Computed values

Calculations on Cu2MnSiS3Se (space group No. 8) (using the Cu2CdSiS3Se cell parameters) with DFT-r2SCAN yield a mean distance to the nearest neighbour of 2.258 Å and a mean distance from the Mn site to its 4 nearest neighbours of 2.502 Å.
Calculations on CsZnP (space group No. 187) with PET-MAD-S 1.6 (machine-learned potential) yield an elastic constant C44 of 16.88 GPa, a Poisson's ratio (Hill average) of 0.211, a longitudinal speed of sound in a polycrystal of 4.038 km/s, a transverse speed of sound in a polycrystal of 2.443 km/s and an elastic Debye temperature of 264.7 K.
Calculations on Ba4AsTe2Br (space group I4/mmm) with WC yield a calculated band gap of 0.6 eV.
With SCAN+rVV10, we obtain for La2Pt8NiPd (space group No. 191) (remark: doubtful: it includes the strain energy of another functional's geometry) a formation energy of -0.8 eV/atom.
Experimentally, unstrained TiCu2Al (Fm-3m) has a = 6.024 Å (diffraction). Calculations on TiCu2Al (space group No. 225) ((111) biaxial strain, ε = +1.2%) with DFT-r2SCAN yield a lattice constant a of 6.020 Å, a density of 6.149 g/cm³, a mean distance to the nearest neighbour of 2.572 Å, a shortest distance from Ti to its first shell of neighbours of 2.585 Å, a longest distance from Ti to its first shell of neighbours of 2.614 Å and a strain normal to the (111) plane of -0.562 %.
With DFT-HSE06, we obtain for ordered Cs0.5Na0.5Br (space group No. 129) ((001) biaxial strain, ε = +1.5%) a calculated smallest direct gap of 5.206 eV, an energy relative to the unstrained cell of 1.496 meV/atom and a mean in-plane stress, positive in tension of 0.441 GPa.
With DFT-PBEsol, we obtain for CaPbSn2O6 (space group No. 25) (at p = 12 GPa) a calculated smallest direct gap of 3.324 eV.
Calculations on Y3Co7Ni2 (space group R-3m) with DFT-HSE06 yield a net magnetic moment of 1.0 μB/atom.
With DFT-HSE06, we obtain for β1-trinickel silicide ((110) biaxial strain, ε = +1%) a volume of 10 Å³/atom.
With DFT-PBEsol, we obtain for Ba2Ir3O8 (space group No. 12) (+2.4% (001) biaxial strain, out-of-plane dimension fixed) an energy relative to the unstrained cell of 12.65 meV/atom and a mean in-plane stress, positive in tension of 5.753 GPa.
Experimentally, KF2H (I4/mcm) has a highest zone-centre phonon of 1450 cm⁻¹ (infrared absorption between 90 and 293 K). Calculations on KF2H (space group No. 166) with DFT-PBEsol (remark: without LO-TO splitting) yield a highest zone-center phonon frequency of 1652 cm-1.
Experiment gives unstrained H4MnAs3NS6 (R3) a volume of 17.63 Å³/atom (93 K, diffraction). Calculations on H4MnAs3NS6 (space group No. 146) ((0001) biaxial strain, ε = +1.5%) with DFT-PBEsol yield a volume of 17 Å³/atom.
With GFN1-xTB (tight binding), we obtain for Al3PAs2 (space group I-4m2) a volume of 22 Å³/atom.
Calculations on C20H8N2S4 (space group No. 4) (at p = 3 GPa) with optPBE-vdW yield a mean electron effective mass of 7.57 m_e.
With DFT-HSE06, we obtain for GaAl4As2Sb3 (space group No. 119) ((001) biaxial strain, ε = -1%) a strain normal to the (001) plane of 0.918 %.
With rVV10, we obtain for C16H6S6 (space group No. 15) (at p = 1.5 GPa) (remark: without LO-TO splitting) a highest zone-center phonon frequency of 3173 cm-1.
With PET-OMat-S (machine-learned potential), we obtain for SnReMoS6 (space group No. 156) (remark: doubtful: it includes the strain energy of another functional's geometry) a formation energy of -0.3 eV/atom.
Calculations on CuS2TaO7 (space group Cmcm) with GW (G₀W₀@PBE) yield a calculated smallest direct gap of 2.473 eV and a median energy of the optical transitions of 9.534 eV.
Calculations on Ga4Al4P5As3 (space group No. 25) with SevenNet-0 (machine-learned potential) (remark: without LO-TO splitting) yield a highest zone-center phonon frequency of 394 cm-1.
Calculations on MnCr2Co3 (space group C2/m) with DFT-PBEsol yield a density of states within about 0.2 eV of the Fermi level of 1.046 states/eV per atom, a shear modulus (Hill average) of 164.1 GPa, a Young's modulus (Hill average) of 415.3 GPa, a Poisson's ratio (Hill average) of 0.266, a longitudinal speed of sound in a polycrystal of 7.556 km/s and a transverse speed of sound in a polycrystal of 4.268 km/s.
Calculations on Al4N3P (space group No. 8) with MACE-MPA-0 (machine-learned potential) yield a bulk modulus of 147 GPa.
With rev-vdW-DF2, we obtain for Zr3TaSe8 (space group No. 164) a density of states within about 0.4 eV of the Fermi level of 0.290 states/eV per atom.
With DFT-PBEsol, we obtain for AgFeSnSe4 (space group No. 74) ((001) biaxial strain, ε = +2%) a lattice constant a of 7.494 Å, a lattice constant b of 7.877 Å, a lattice constant c of 10.58 Å, a density of 6.363 g/cm³, a mean distance to the nearest neighbour of 2.473 Å and a shortest distance from Ag to its first shell of neighbours of 2.600 Å.
Calculations on Pb2CdSSe2 (space group No. 107) with PET-OMAD-S (machine-learned potential) yield a formation energy of -0.5 eV/atom.
With DFT-r2SCAN, we obtain for ordered Al0.625Ga0.375N (space group No. 21) (uniaxial [100] strain of +1.5%) an energy relative to the unstrained cell of 2.862 meV/atom and a uniaxial stress, positive in tension of 7.157 GPa.
Calculations on MgPb3SnTe5 (space group No. 166) (R3m ordered phase, 14% dissimilar pairs) with DFT-r2SCAN yield a density of 7.125 g/cm³, a mean distance to the nearest neighbour of 3.172 Å, a lattice constant a of 4.516 Å and a lattice constant c of 111.0 Å.
Calculations on MgSn5O6 (space group No. 99) ((001) biaxial strain, ε = +2%) with DFT (LDA) yield a calculated smallest direct gap of 1.430 eV.
With RS-DDH, we obtain for C6H9GaF3NO (space group No. 14) a calculated band gap of 6.5 eV.
Calculations on Ti2ZnN (space group No. 166) (uniaxial [1-100] strain of +0.8%) with DFT-r2SCAN yield a volume of 13 Å³/atom.
Calculations on Sr2ZrTaO6 (space group Fm-3m) with DFT-r2SCAN yield a volume of 14 Å³/atom.
With DFT-r2SCAN, we obtain for Cs2Rb2AuBr2Cl (space group No. 10) (remark: doubtful) a mean electron effective mass of 0.67 m_e.
With MACE-MPA-0 (machine-learned potential), we obtain for TaCoNi2Al4 (space group P4/mmm) a formation energy of -0.4 eV/atom.